We ran PBE+D3(BJ) on ScNbN₂I₂ in P-6m2 and found that its volume is 19 Å³/atom.

When InLiZnS2 in I-4m2 is calculated with HSE06@PBE, the calculated smallest direct gap is 2.116 eV.

We ran PBE+D3(BJ) on antifluorite Mg₂Sn in Fm-3m and found that its formation energy is -0.2 eV/atom. As measured, it has a formation enthalpy of -76.57 kJ/mol, or -0.2645 eV/atom.

We ran PET-OMat-S+D3(BJ) (machine-learned potential) on In₂YAlN₄ in P1 and found that its shear modulus (Hill average) is 51.03 GPa, its Young's modulus (Hill average) is 136.0 GPa, its highest zone-centre vibration of the computed cell is 657.0 cm⁻¹, its energy relative to the I-4 order is -4.734 meV/atom, its Poisson's ratio (Hill average) is 0.332 and its longitudinal speed of sound in a polycrystal is 5.992 km/s.

We ran rSCAN on MoVSe4 in P-6m2 and found that its net magnetic moment is 0.2 μB/atom.

When wurtzite AlP in P63mc (at 8 GPa) is calculated with PET-OMAD-S (machine-learned potential), the volume is 19 Å³/atom.

When PdAuSn₈ in C222 (-0.75% (001) biaxial strain) is calculated with r2SCAN, the density of states within about 0.2 eV of the Fermi level is 0.359 states/eV per atom and the mean in-plane stress, positive in tension is -0.903 GPa.

When TaCuAl₂ in I4/mmm (in the TaTiAl₂ lattice) is calculated with PET-OMAD-S (machine-learned potential), the lowest optical phonon at the zone centre (negative if imaginary) is 46.35 cm⁻¹.

We ran r2SCAN on an atomically thin sheet of ordered SnSe₀.₅Te₀.₅ (+1% in-plane biaxial strain) (remark: doubtful: the k-points may have missed a band edge, or a crossing of bands) and found that its ionization energy is 4.5 eV.

We ran LDA on Ba₂ZrPbO₆ in P4/mmm and found that its formation energy is -2.9 eV/atom.

We ran EAM (force field) on FePtNi2 in Pmm2 and found that its volume is 12 Å³/atom.

We ran PBE on LuMgAlC₂ in P-4m2 and found that its formation energy is 0.0 eV/atom.

We ran PET-OMat-S (machine-learned potential) on wurtzite BP and found that its volume is 12 Å³/atom. When BP (F-43m) is measured, the volume is 11.68 Å³/atom (diffraction).

We ran PBEsol on PbMgSeTe in R3m and found that its hole mass (harmonic mean over directions) is 0.274 m_e.

When Y₃In₂GaN₆ in P4mm is calculated with PET-OMAD-S (machine-learned potential) (remark: without LO-TO splitting), the highest zone-center phonon frequency is 758 cm-1.

We ran PBE on hexagonal diamond Si (-1.2% axial strain in the [1-100] direction) and found that its lowest optical phonon at the zone centre (negative if imaginary) is 101.2 cm⁻¹.